How well do first-principles methods describe Yb2Pd3Ga9 (C2/c)?

Volume: calculated: r²SCAN 16.86 Å³/atom | experiment: 17.00 Å³/atom (298 K, diffraction)